Computed values

CsRbIn2I6 [Cm], on the lattice of CsRbIn2Br6 / DFT-r2SCAN (remark: without LO-TO splitting) / highest Γ-point phonon frequency 213 1/cm
SnZnK2SeTe3 [Cm, monoclinic] / optB88-vdW / D(E) averaged from about 0.2 eV below to about 0.2 eV above EF 0.121 states/eV per atom
MgHg5S4Te2 [P3m1, trigonal] / DFT (LDA) (remark: doubtful: it includes the strain energy of another functional's geometry) / heat of formation -0.4 eV/atom
NbInO4 [I-4m2, tetragonal] / AM05 / cell volume per atom 14 Å³/atom [expt.: NbInO4 (P2/c): volume 11.96 Å³/atom (diffraction)]
ordered GeS1.5Se0.5 [Pm, monoclinic], constrained to the Hf2S3Se lattice / DFT-HSE06 / calculated bandgap 1.1 eV
PbSn4Se5 [I4/m, tetragonal], at p = 4 GPa / DFT-PBEsol / cell volume per atom 25 Å³/atom
Cs3RbSe2 [P-4m2] / DFT-r2SCAN / calculated density 3.657 g/cc / average nearest-neighbor distance ⟨dNN⟩ 3.608 Å / lattice parameter along the a axis 5.908 Å / cell length c 8.353 Å / average nearest-neighbor distance at the 8-coordinate Se site 3.618 Å
LiCuLa2Si2 [Amm2, orthorhombic] / SevenNet-l3i5 (machine-learned potential) / cell volume per atom 22 Å³/atom
fluorite-type PtSn2 [Fm-3m] / HSE12s+SOC / cell volume per atom 22 Å³/atom [expt.: volume 22.25 Å³/atom (diffraction)]
V3W2 [Fmmm, orthorhombic] / DFT-HSE06 (remark: without LO-TO splitting) / highest Γ-point phonon frequency 300 1/cm
ordered Mg0.2Cd0.4Zn0.4O [R3m, rhombohedral], under biaxial strain of -2% in the (10-10) plane / DFT-HSE06 / calculated lowest direct band-gap energy E_dir 1.766 eV / strain-induced change in total energy 6.014 meV atom⁻¹ / half-trace of the in-plane stress tensor (compression negative) -3.512 GPa
Sn2PtCdO6 [Cmmm, orthorhombic] / rev-vdW-DF2 / calculated bandgap 0.0 eV
rhombohedral FeLaO3, ε = -3% along [0001], all other strain components zero / DFT (LDA) / magnetization M 0.8 μB per atom [expt.: unstrained FeLaO3 (orthorhombic perovskite, Pnma): saturation moment per atom 0.0088 μB (single crystal, in a saturating field, weak ferromagnetic moment of canted antiferromagnet)]
BiMgBaF [P4/nmm, tetragonal], under biaxial strain of -1% in the (001) plane / PBE0 / calculated lowest direct band-gap energy E_dir 2.239 eV [expt.: unstrained BiMgBaF (LaOAgS-type (1111) tetragonal, P4/nmm): band gap 0.9 eV (powder, diffuse reflectance)]
SnAuAs [R3m, rhombohedral] / evGW0@r²SCAN / calculated lowest direct band-gap energy E_dir 1.583 eV
Ga2In4As3Sb3 [P3m1, trigonal], +0.5% uniaxial deformation along [1-100] / DFT-r2SCAN / lattice parameter along the a axis 4.398 Å / cell length c 21.55 Å / calculated density 5.487 g/cc / average nearest-neighbor distance ⟨dNN⟩ 2.642 Å / shortest As nearest-neighbour distance 2.470 Å / distance from As to its farthest first-shell neighbor 2.679 Å
AgNbHf2 [P4/mmm, tetragonal] / DFT-PBEsol / cell volume per atom 19 Å³/atom
GaInNAs [Pmn2_1, orthorhombic] / DFT-PBEsol / polycrystalline shear modulus in the Voigt-Reuss-Hill approximation 43.25 GPa / VRH Young's modulus 112.4 GPa / Hill-averaged Poisson ratio 0.300 / estimated Vickers hardness (empirical correlation) 6.530 GPa / longitudinal sound velocity vl (polycrystalline) 4.978 km s⁻¹ / vt (polycrystal) 2.661 km s⁻¹
AlGa2PSb2 [P3m1, trigonal], -0.75% uniaxial deformation along [1-100] / PET-OMat-S (machine-learned potential) / cell volume per atom 27 Å³/atom
TiW3 [Ama2, orthorhombic] / PBEsol+DMFT / largest local d moment surviving at long times in the paramagnet 0.113 Bohr magnetons / max. d-shell μ_inst 1.588 Bohr magnetons / mass enhancement factor 1.044
Ag2HgSiS4 [I-42m] / PET-OMat-S (machine-learned potential) / elastic tensor component C44 23.10 GPa / Hill-averaged Poisson ratio 0.346 / longitudinal sound velocity vl (polycrystalline) 3.938 km s⁻¹ / vt (polycrystal) 1.909 km s⁻¹ / Debye temperature (elastic) 224.6 K
NiCo3Fe8 [C2/m, monoclinic] / DFT-r2SCAN / D(E) averaged from about 0.4 eV below to about 0.4 eV above EF 0.548 states/eV per atom / spin polarisation of the electronic states near the Fermi level -53.21 % / highest Γ-point phonon frequency of the simulation cell 321.7 1/cm / maximum local spin moment 2.963 Bohr magnetons
ordered Al1.5Ga0.5SSe2 [Cm, monoclinic] / DFT-r2SCAN / harmonic mean of the directional hole effective masses 0.507 m0 / highest Γ-point phonon frequency of the simulation cell 493.6 1/cm / E_mix (ref. Ga2SSe2 and Al2SSe2, both I41md) 1.710 meV atom⁻¹
Cd4SSe2Te [I-4] / DFT-r2SCAN / compression modulus 50 GPa
MoP [P-6m2, hexagonal] / DFT-PBEsol / heat of formation -0.8 eV/atom
V3C2N [Immm, orthorhombic], under biaxial strain of +0.5% in the (001) plane / DFT-r2SCAN / D(E) averaged from about 0.2 eV below to about 0.2 eV above EF 0.618 states/eV per atom / strain-induced change in total energy 0.895 meV atom⁻¹ / half-trace of the in-plane stress tensor (compression negative) 3.293 GPa
ordered In0.25Al0.75P0.5Sb0.5 [R3m, rhombohedral], under biaxial strain of +1.5% in the (0001) plane / DFT-r2SCAN (remark: without LO-TO splitting) / highest Γ-point phonon frequency 430 1/cm
CsK3NaH5 [Cm] / DFT-r2SCAN (remark: doubtful: the cell and its end members may not have kept one structure) / E_mix (ref. CsK4H5 and CsNa4H5, both C2/m) 17.36 meV atom⁻¹
BiInRb2I6 [R3, rhombohedral], at p = 2 GPa / DFT-r2SCAN (remark: doubtful) / calculated lowest direct band-gap energy E_dir 0.940 eV
Ruddlesden-Popper Sr2TiO4 [I4/mmm], +1.5% shear strain between [001] and [110] / DSH / calculated lowest direct band-gap energy E_dir 4.915 eV
AlSbO4 [Cmmm] / DFT (LDA) / cell volume per atom 10 Å³/atom
ordered Mg0.5Cd0.25Zn0.25Se [Amm2, orthorhombic] / r²SCAN+rVV10 / conduction-band effective mass 0.17 m0